First-principles data

At the harmonic phonons (r2SCAN, with PBEsol+U's Born charges) level, SnVO<sub>4</sub> (Cmmm) (element: V) shows a lowest optical phonon at Γ (negative if imaginary) by r2SCAN of 88 cm⁻¹, a highest phonon at Γ without the LO shift by r2SCAN of 788 cm⁻¹, a lowest phonon among the waves that double the cell (negative if imaginary) by r2SCAN of 73 cm⁻¹, a most imaginary phonon (negative, or 0 if there is none) by r2SCAN of 0 cm⁻¹, a top of the phonon spectrum by r2SCAN of 806 cm⁻¹ and a mean phonon frequency by r2SCAN of 390 cm⁻¹.
At the r2SCAN, harmonic level, La<sub>3</sub>Pd<sub>4</sub>Zn<sub>4</sub> (Immm) shows a lowest optical phonon at Γ (negative if imaginary) by r2SCAN of 47 cm⁻¹, a highest phonon at Γ without the LO shift by r2SCAN of 186 cm⁻¹, a lowest phonon among the waves that double the cell (negative if imaginary) by r2SCAN of 23 cm⁻¹, a most imaginary phonon (negative, or 0 if there is none) by r2SCAN of 0 cm⁻¹, a top of the phonon spectrum by r2SCAN of 200 cm⁻¹ and a mean phonon frequency by r2SCAN of 108 cm⁻¹.
According to r2SCAN+rVV10, harmonic, BaZn(CO<sub>3</sub>)<sub>2</sub> (R-3) has a lowest optical phonon at Γ (negative if imaginary) by r2SCAN of -56 cm⁻¹, a highest phonon at Γ without the LO shift by r2SCAN of 1418 cm⁻¹, a lowest phonon among the waves that double the cell (negative if imaginary) by r2SCAN of -43 cm⁻¹, a most imaginary phonon (negative, or 0 if there is none) by r2SCAN of -56 cm⁻¹ and a top of the phonon spectrum by r2SCAN of 1557 cm⁻¹.
At the r2SCAN, harmonic level, Nb<sub>4</sub>AlC<sub>2</sub> (P6<sub>3</sub>/mmc) shows a lowest optical phonon at Γ (negative if imaginary) by r2SCAN of 55 cm⁻¹, a highest phonon at Γ without the LO shift by r2SCAN of 626 cm⁻¹, a lowest phonon among the waves that double the cell (negative if imaginary) by r2SCAN of 30 cm⁻¹, a most imaginary phonon (negative, or 0 if there is none) by r2SCAN of 0 cm⁻¹, a top of the phonon spectrum by r2SCAN of 647 cm⁻¹ and a mean phonon frequency by r2SCAN of 329 cm⁻¹.
According to r2SCAN, harmonic, CsSi2O4(OH) (C2/m) has a lowest optical phonon at Γ (negative if imaginary) by r2SCAN of 36 cm⁻¹, a highest phonon at Γ without the LO shift by r2SCAN of 2098 cm⁻¹, a lowest phonon among the waves that double the cell (negative if imaginary) by r2SCAN of 24 cm⁻¹, a most imaginary phonon (negative, or 0 if there is none) by r2SCAN of 0 cm⁻¹, a top of the phonon spectrum by r2SCAN of 2268 cm⁻¹ and a mean phonon frequency by r2SCAN of 573 cm⁻¹.
According to r2SCAN+rVV10, harmonic, KSc<sub>2</sub>F<sub>7</sub> (Cmmm) has a lowest optical phonon at Γ (negative if imaginary) by r2SCAN of 86 cm⁻¹, a highest phonon at Γ without the LO shift by r2SCAN of 555 cm⁻¹, a lowest phonon among the waves that double the cell (negative if imaginary) by r2SCAN of -54 cm⁻¹, a most imaginary phonon (negative, or 0 if there is none) by r2SCAN of -54 cm⁻¹ and a top of the phonon spectrum by r2SCAN of 663 cm⁻¹.
According to r2SCAN+rVV10, harmonic, Ba8P5H (I-4) (element: H) has a lowest optical phonon at Γ (negative if imaginary) by r2SCAN of 31 cm⁻¹, a highest phonon at Γ without the LO shift by r2SCAN of 392 cm⁻¹, a lowest phonon among the waves that double the cell (negative if imaginary) by r2SCAN of 32 cm⁻¹, a most imaginary phonon (negative, or 0 if there is none) by r2SCAN of 0 cm⁻¹, a top of the phonon spectrum by r2SCAN of 434 cm⁻¹ and a mean phonon frequency by r2SCAN of 134 cm⁻¹.
At the r2SCAN, harmonic level, Th4CS3 (Cmmm) shows a lowest optical phonon at Γ (negative if imaginary) by r2SCAN of 79 cm⁻¹, a highest phonon at Γ without the LO shift by r2SCAN of 355 cm⁻¹, a lowest phonon among the waves that double the cell (negative if imaginary) by r2SCAN of 48 cm⁻¹, a most imaginary phonon (negative, or 0 if there is none) by r2SCAN of 0 cm⁻¹, a top of the phonon spectrum by r2SCAN of 356 cm⁻¹ and a mean phonon frequency by r2SCAN of 190 cm⁻¹.
According to r2SCAN, harmonic, Zr<sub>6</sub>Os<sub>7</sub>Ga<sub>16</sub> (Fm-3m) has a lowest optical phonon at Γ (negative if imaginary) by r2SCAN of -40 cm⁻¹, a highest phonon at Γ without the LO shift by r2SCAN of 263 cm⁻¹, a lowest phonon among the waves that double the cell (negative if imaginary) by r2SCAN of -40 cm⁻¹, a most imaginary phonon (negative, or 0 if there is none) by r2SCAN of -40 cm⁻¹ and a top of the phonon spectrum by r2SCAN of 268 cm⁻¹.
According to r2SCAN, harmonic, Sc<sub>2</sub>Ti<sub>2</sub>O<sub>7</sub> (Fd-3m) has a lowest optical phonon at Γ (negative if imaginary) by r2SCAN of -122 cm⁻¹, a highest phonon at Γ without the LO shift by r2SCAN of 836 cm⁻¹, a lowest phonon among the waves that double the cell (negative if imaginary) by r2SCAN of -115 cm⁻¹, a most imaginary phonon (negative, or 0 if there is none) by r2SCAN of -122 cm⁻¹ and a top of the phonon spectrum by r2SCAN of 866 cm⁻¹.
At the r2SCAN, harmonic level, BaZn (Pm-3m) shows a lowest optical phonon at Γ (negative if imaginary) by r2SCAN of 100 cm⁻¹, a highest phonon at Γ without the LO shift by r2SCAN of 100 cm⁻¹, a lowest phonon among the waves that double the cell (negative if imaginary) by r2SCAN of 38 cm⁻¹, a most imaginary phonon (negative, or 0 if there is none) by r2SCAN of 0 cm⁻¹, a top of the phonon spectrum by r2SCAN of 100 cm⁻¹ and a mean phonon frequency by r2SCAN of 69 cm⁻¹.
At the r2SCAN, harmonic level, CaO shows a lowest optical phonon at Γ (negative if imaginary) by r2SCAN of 284 cm⁻¹, a highest phonon at Γ without the LO shift by r2SCAN of 284 cm⁻¹, a lowest phonon among the waves that double the cell (negative if imaginary) by r2SCAN of 183 cm⁻¹, a most imaginary phonon (negative, or 0 if there is none) by r2SCAN of 0 cm⁻¹, a top of the phonon spectrum by r2SCAN of 566 cm⁻¹ and a mean phonon frequency by r2SCAN of 295 cm⁻¹. When it is measured, the highest zone-centre phonon is 311 cm⁻¹.
According to r2SCAN, harmonic, Ti<sub>4</sub>MoC<sub>4</sub>N (P6<sub>3</sub>/mmc) has a lowest optical phonon at Γ (negative if imaginary) by r2SCAN of 73 cm⁻¹, a highest phonon at Γ without the LO shift by r2SCAN of 742 cm⁻¹, a lowest phonon among the waves that double the cell (negative if imaginary) by r2SCAN of 39 cm⁻¹, a most imaginary phonon (negative, or 0 if there is none) by r2SCAN of 0 cm⁻¹, a top of the phonon spectrum by r2SCAN of 742 cm⁻¹ and a mean phonon frequency by r2SCAN of 435 cm⁻¹.
According to r2SCAN, harmonic, ZrNiSi<sub>2</sub> (Cmcm) has a lowest optical phonon at Γ (negative if imaginary) by r2SCAN of 121 cm⁻¹, a highest phonon at Γ without the LO shift by r2SCAN of 497 cm⁻¹, a lowest phonon among the waves that double the cell (negative if imaginary) by r2SCAN of 59 cm⁻¹, a most imaginary phonon (negative, or 0 if there is none) by r2SCAN of 0 cm⁻¹, a top of the phonon spectrum by r2SCAN of 514 cm⁻¹ and a mean phonon frequency by r2SCAN of 261 cm⁻¹.
At the r2SCAN+rVV10, harmonic level, Ba<sub>2</sub>SnS<sub>4</sub> (P2<sub>1</sub>/c) shows a lowest optical phonon at Γ (negative if imaginary) by r2SCAN of 32 cm⁻¹, a highest phonon at Γ without the LO shift by r2SCAN of 382 cm⁻¹, a lowest phonon among the waves that double the cell (negative if imaginary) by r2SCAN of 19 cm⁻¹, a most imaginary phonon (negative, or 0 if there is none) by r2SCAN of 0 cm⁻¹, a top of the phonon spectrum by r2SCAN of 386 cm⁻¹ and a mean phonon frequency by r2SCAN of 164 cm⁻¹.
At the r2SCAN, harmonic level, Ba<sub>2</sub>YTaO<sub>6</sub> (I4/m) shows a lowest optical phonon at Γ (negative if imaginary) by r2SCAN of 22 cm⁻¹, a highest phonon at Γ without the LO shift by r2SCAN of 815 cm⁻¹, a lowest phonon among the waves that double the cell (negative if imaginary) by r2SCAN of 60 cm⁻¹, a most imaginary phonon (negative, or 0 if there is none) by r2SCAN of 0 cm⁻¹, a top of the phonon spectrum by r2SCAN of 815 cm⁻¹ and a mean phonon frequency by r2SCAN of 280 cm⁻¹.
At the r2SCAN, harmonic level, SrH(OH) (P4/nmm) shows a lowest optical phonon at Γ (negative if imaginary) by r2SCAN of 88 cm⁻¹, a highest phonon at Γ without the LO shift by r2SCAN of 3636 cm⁻¹, a lowest phonon among the waves that double the cell (negative if imaginary) by r2SCAN of 45 cm⁻¹, a most imaginary phonon (negative, or 0 if there is none) by r2SCAN of 0 cm⁻¹, a top of the phonon spectrum by r2SCAN of 3638 cm⁻¹ and a mean phonon frequency by r2SCAN of 717 cm⁻¹.
According to r2SCAN, harmonic, Ti<sub>5</sub>Rh (Cmcm) has a lowest optical phonon at Γ (negative if imaginary) by r2SCAN of 72 cm⁻¹, a highest phonon at Γ without the LO shift by r2SCAN of 354 cm⁻¹, a lowest phonon among the waves that double the cell (negative if imaginary) by r2SCAN of 23 cm⁻¹, a most imaginary phonon (negative, or 0 if there is none) by r2SCAN of 0 cm⁻¹, a top of the phonon spectrum by r2SCAN of 354 cm⁻¹ and a mean phonon frequency by r2SCAN of 179 cm⁻¹.
At the r2SCAN, harmonic level, Sr<sub>2</sub>Ga<sub>3</sub> (Cmcm) shows a lowest optical phonon at Γ (negative if imaginary) by r2SCAN of 50 cm⁻¹, a highest phonon at Γ without the LO shift by r2SCAN of 221 cm⁻¹, a lowest phonon among the waves that double the cell (negative if imaginary) by r2SCAN of 26 cm⁻¹, a most imaginary phonon (negative, or 0 if there is none) by r2SCAN of 0 cm⁻¹, a top of the phonon spectrum by r2SCAN of 222 cm⁻¹ and a mean phonon frequency by r2SCAN of 115 cm⁻¹.
According to r2SCAN, harmonic, Zr<sub>5</sub>Rh (Cmcm) has a lowest optical phonon at Γ (negative if imaginary) by r2SCAN of 39 cm⁻¹, a highest phonon at Γ without the LO shift by r2SCAN of 242 cm⁻¹, a lowest phonon among the waves that double the cell (negative if imaginary) by r2SCAN of -26 cm⁻¹, a most imaginary phonon (negative, or 0 if there is none) by r2SCAN of -26 cm⁻¹ and a top of the phonon spectrum by r2SCAN of 248 cm⁻¹.
According to r2SCAN, harmonic, Nb<sub>2</sub>TcOs (Fm-3m) has a lowest optical phonon at Γ (negative if imaginary) by r2SCAN of 155 cm⁻¹, a highest phonon at Γ without the LO shift by r2SCAN of 198 cm⁻¹, a lowest phonon among the waves that double the cell (negative if imaginary) by r2SCAN of 98 cm⁻¹, a most imaginary phonon (negative, or 0 if there is none) by r2SCAN of 0 cm⁻¹, a top of the phonon spectrum by r2SCAN of 249 cm⁻¹ and a mean phonon frequency by r2SCAN of 166 cm⁻¹.
At the r2SCAN+rVV10, harmonic level, BaCd<sub>2</sub>O<sub>3</sub> (Pmmn) shows a lowest optical phonon at Γ (negative if imaginary) by r2SCAN of 47 cm⁻¹, a highest phonon at Γ without the LO shift by r2SCAN of 556 cm⁻¹, a lowest phonon among the waves that double the cell (negative if imaginary) by r2SCAN of 23 cm⁻¹, a most imaginary phonon (negative, or 0 if there is none) by r2SCAN of 0 cm⁻¹, a top of the phonon spectrum by r2SCAN of 560 cm⁻¹ and a mean phonon frequency by r2SCAN of 224 cm⁻¹.
At the r2SCAN, harmonic level, NaCl (P6<sub>3</sub>/mmc) shows a lowest optical phonon at Γ (negative if imaginary) by r2SCAN of 87 cm⁻¹, a highest phonon at Γ without the LO shift by r2SCAN of 200 cm⁻¹, a lowest phonon among the waves that double the cell (negative if imaginary) by r2SCAN of 21 cm⁻¹, a most imaginary phonon (negative, or 0 if there is none) by r2SCAN of 0 cm⁻¹, a top of the phonon spectrum by r2SCAN of 260 cm⁻¹ and a mean phonon frequency by r2SCAN of 147 cm⁻¹. In the lab, NaCl (Fm-3m) shows a highest zone-centre phonon of 164 cm⁻¹ (film, far-infrared transmission).
At the r2SCAN, harmonic level, LaPt<sub>2</sub>Si<sub>2</sub> (P4/nmm) shows a lowest optical phonon at Γ (negative if imaginary) by r2SCAN of 56 cm⁻¹, a highest phonon at Γ without the LO shift by r2SCAN of 342 cm⁻¹, a lowest phonon among the waves that double the cell (negative if imaginary) by r2SCAN of 26 cm⁻¹, a most imaginary phonon (negative, or 0 if there is none) by r2SCAN of -30 cm⁻¹ and a top of the phonon spectrum by r2SCAN of 351 cm⁻¹.